Computed values

Compound & Symmetry & System & Theory & Result & expt. \\
\hline
InSe & - & sheet, two layers, turned 180°, Se over a hollow & r2SCAN+D3(BJ) & theoretical electronic band gap 1.40 eV & - \\
lithium gallium selenide (LiGaSe$_2$) & #164 & - & PBEsol & volume per atom 18.9 Å3/atom & LiGaSe2 (Pna21): volume 22.98 Å³/atom (diffraction) \\
yttrium scandate (YScO$_3$) & #194 & - & LDA & effective mass of electrons 0.91 m₀ & - \\
HgS$_2$Zn & #156 & - & PET-OMat-S (machine-learned potential) & B$_0$ 58 GPa & - \\